First-principles data

With MACE-MPA-0 (machine-learned potential), we obtain for In2GaAlP3Bi in Cm (remark: without LO-TO splitting) a highest phonon wavenumber at q = 0 (without LO–TO splitting) of 366 1/cm.
Calculations on Y2O2Se (yttrium oxyselenide) in P-3m1 (uniaxially strained by -3% along [11-20], zero transverse strain) with PBEsol yield an energy relative to the unstrained structure of 10.29 meV per atom and a uniaxial stress (+ tensile, − compressive) of -6.511 GPa.
With HSE06, we obtain for HfCu2 in P6/mmm a volume per atom of 15.2 Å³/atom.
Calculations on the titanium tin oxide Ti2Sn2O7 in C2/m with LDA yield an average electron effective mass of 0.15 m₀.
Calculations on ordered In0.6Ga0.4As0.2Sb0.8 in R3m (uniaxial strain ∥ [0001]: -0.75%) with HISS+SOC yield a calculated electronic band gap of 0.24 eV.
Calculations on the Au-Cu-Sn compound Au2CuSn in P4/mmm with r2SCAN yield a mean density of states in a window of roughly ±0.2 eV centred on E_F of 0.295 states/eV per atom, an avg. Fermi velocity v_F of 10.94 10⁵ m/s, a free-carrier plasma energy averaged over all directions of 7.954 eV, a basal-plane Drude plasma energy ħω_p of 7.812 eV, an intraband plasma frequency ω_p (E ∥ c) of 8.231 eV and a ⟨ρλ⟩ (orientational average) of 9.358 10⁻¹⁶ Ω m².
Calculations on CdPbSn2Te4 in P2/m with r2SCAN yield a ΔH_f of -0.35 eV/atom.
Calculations on the V-Mo-Fe compound V2MoFe in Fm-3m with r2SCAN (remark: doubtful) yield an avg. Fermi velocity v_F of 2.527 10⁵ m/s.
With r²SCAN+D3(BJ), we obtain for BiIn2SbTe6 in Pm (ε_biax = -3% in the (001) plane) a volume per atom of 31.7 Å³/atom.
Calculations on MgCdZn4Se2Te4 in C222 with vdW-DF3-opt2 yield a harmonic mean of the directional hole effective masses of 0.208 m₀.
Calculations on Zn5CdS4Te2 in Cm with HSE06 yield an average bond length from Zn to its 4 closest atoms of 2.461 Å and an average bond length from Cd to its 4 closest atoms of 2.645 Å.
With MEAM (force field), we obtain for face-centered cubic platinum (uniaxial strain ∥ [001]: +3%) a volume per atom of 15.1 Å³/atom. Measurements on unstrained Pt (Fm-3m) find a volume of 15.09 Å³/atom (diffraction).
Calculations on ordered In0.125Al0.875N in P3m1 with PET-OMAD-S (machine-learned potential) yield an average lattice thermal conductivity at 300 K of 97.33 W/(m K), a lattice thermal conductivity κ_⊥ (normal to c) at 300 K of 133.0 W/(m K), a κ_L,c(300 K) of 26.03 W/(m K) and a Tr(κ_L)/3 at 300 K with zero isotopic mass variance of 97.58 W/(m K).
Calculations on Heusler TaCo2Ga (-3.6% biaxial strain parallel to (001), zero out-of-plane strain) with PBEsol yield a mean density of states in a window of roughly ±0.2 eV centred on E_F of 0.656 states/eV per atom, an avg. Fermi velocity v_F of 2.525 10⁵ m/s, a spin polarization near the Fermi level of -1.78 %, a max. atomic spin moment m_s of 0.801 μ_B, an energy relative to the unstrained structure of 53.58 meV per atom and a direction-averaged in-plane stress σ_ip (positive for tension) of -19.38 GPa.
Calculations on CuAu-I-type PtMn (uniaxial strain ∥ [001]: -1.6%) with PBEsol yield an energy relative to the unstrained structure of 1.779 meV per atom and a uniaxial stress (+ tensile, − compressive) of -2.673 GPa.
Calculations on the W-Ta compound W5Ta4 in C2/m with r2SCAN yield a mean density of states in a window of roughly ±0.2 eV centred on E_F of 0.574 states/eV per atom.
With r2SCAN, we obtain for ordered PbZnSe1.5Te0.5 in Pm a volume per atom of 28.9 Å³/atom.
Calculations on GaBNSb in P3m1 (ε_biax = +1.2% in the (0001) plane) with LDA yield a mean density of states in a window of roughly ±0.2 eV centred on E_F of 0.129 states/eV per atom, an energy relative to the unstrained structure of 3.700 meV per atom and a direction-averaged in-plane stress σ_ip (positive for tension) of 3.446 GPa.
Calculations on the Ti-Cu-Al compound Ti2CuAl5 in P4/mmm with EAM (force field) yield a volume per atom of 16.4 Å³/atom.
With HSE06, we obtain for the titanium tantalum vanadium germanide TiTaV2Ge2 in P4mm a volume per atom of 14.9 Å³/atom.
Calculations on Ba2H2Br3Cl in Pm with r2SCAN yield a volumetric mass density of 4.067 g/cm^3, a ⟨d_NN⟩ of 2.540 Å, a lattice parameter a of 5.375 Å, a unit cell dimension b of 5.462 Å, a c-axis lattice parameter of 7.676 Å and a ∠(a, c) of the conventional cell of 90.71 degrees.
With PBEsol, we obtain for CoSi2Al6 in P-62m a mean density of states in a window of roughly ±0.2 eV centred on E_F of 0.224 states/eV per atom, an arithmetic mean of the Voigt and Reuss shear moduli of 71.95 GPa, a Young's modulus (Voigt–Reuss–Hill average) of 175.9 GPa, a C11 of 220.3 GPa, a C12 of 69.47 GPa and a C13 of 47.47 GPa.
Calculations on ordered HgSi0.5Ge0.5Te in Pm with rVV10 yield a mean density of states in a window of roughly ±0.4 eV centred on E_F of 0.189 states/eV per atom, a highest phonon frequency at q = 0 for the cell used in the calculation of 220.3 1/cm and an enthalpy of mixing ΔH_mix from the P3m1 end members HgGeTe and HgSiTe of -1.066 meV per atom.
With r²SCAN+D3(BJ)-ATM, we obtain for MgO (magnesia) in P3m1 a volume per atom of 11.7 Å³/atom. Experiment gives MgO (Fm-3m) a volume of 9.34 Å³/atom (diffraction).